Simulation summary

Within r2SCAN+D3(BJ), C16H8F6O6S2 in P-1, #2 (0.5 GPa) is found to have a cell volume per atom of 10.7 A^3/atom. When C16H8F6O6S2 (P-1) at ambient pressure is measured, the volume is 11.34 Å³/atom (100 K, diffraction). Within PBEsol, CrNi6Sn in P4/mmm (+2% uniaxial strain along [001]) is found to have a cell volume per atom of 11.6 A^3/atom. NiCuAl in Imma, #74 (4.5 GPa) was studied in EAM (force field), where its cell volume per atom equals 13.2 A^3/atom. Within HSE06+D3(BJ), C5H12Cl2N4OZn in P-1, #2 (3 GPa) is found to have a cell volume per atom of 9.0 A^3/atom. As measured, C5H12Cl2N4OZn (P-1) at ambient pressure has a volume of 11.14 Å³/atom (100 K, diffraction).